Computed values

compound  space group  system  method  remark  cell volume per atom [Å³ per atom]  measured
magnesium orthogermanate  Imma  -  rigid-ion Morse (force field)  -  10.5  Mg2GeO4 (Fd-3m): volume = 10.01 Å³/atom (diffraction)
Be4TeO3  P-43m  -  r²SCAN  -  10.4  -
Nb5Mo3  P4/mmm  6 GPa  PET-OMat-S (machine-learned potential)  -  16.8  -
MnCo2Ge  Fm-3m  -0.8% uniaxial strain parallel to [111]  MACE-MPA-0 (machine-learned potential)  -  11.7  -
Cs4Rb2OTe2  C2/m  -  PBEsol  -  39.2  -
Na2AuF  R-3m  -  r²SCAN  -  16.0  -
YPd2Sn  Fm-3m  -  r2SCAN+SOC  -  19.2  volume = 18.81 Å³/atom (diffraction)
Pb3Se4  Pbam  -  HISS  doubtful: it relaxed to a cell whose proportions differ from the given one's by over 8%  30.1  -
zinc selenide  R3m  biaxially strained by +1% in the (0001) plane  LC-ωPBE  -  22.3  unstrained ZnSe (F-43m): volume = 22.55 Å³/atom (diffraction)
Sr2ZnO2Br2  C2/m  biaxially strained by -0.5% in the (100) plane  MACE-MPA-0 (machine-learned potential)  -  22.2  -
Pd2Tl3  P-3m1  -  PBEsol  -  21.5  -
Cd2SnSe3S  Cm  -  PBEsol  -  28.0  -
HfZrS2Te2  P-3m1  -  LDA  -  24.1  -
delafossite copper aluminum oxide  R-3m  -  PBEsol  -  9.9  volume = 10.04 Å³/atom (diffraction)
NbMo2VSi4  Pmm2  -  PBEsol  -  14.4  -
Ta2NbWCu2  Cmmm  -  r2SCAN+SOC  -  15.6  -
BeCd2S3  P3m1  -  PBEsol  -  21.0  -
tungsten oxytribromide  C2/m  -  r2SCAN+rVV10  -  24.8  -
Ca2SnSe2S  Imm2  -  MACE-MPA-0 (machine-learned potential)  -  26.4  -
1T-palladium diselenide  -  -  r2SCAN+rVV10  -  19.9  PdSe2 (Pbca): volume = 21.20 Å³/atom (diffraction)
Mg3Al  Pm-3m  -  PET-OMat-S (machine-learned potential)  -  21.0  -
aluminum monoxycarbide  R-3m  biaxially strained by +1% in the (11-20) plane  MACE-MPA-0 (machine-learned potential)  -  10.5  -
SnTe  R-3m  -  rVV10  -  35.1  SnTe (Fm-3m): volume = 31.11 Å³/atom (diffraction)
CdSnAsSb  R3m  +1.5% uniaxial strain parallel to [0001]  OFR2  -  31.2  -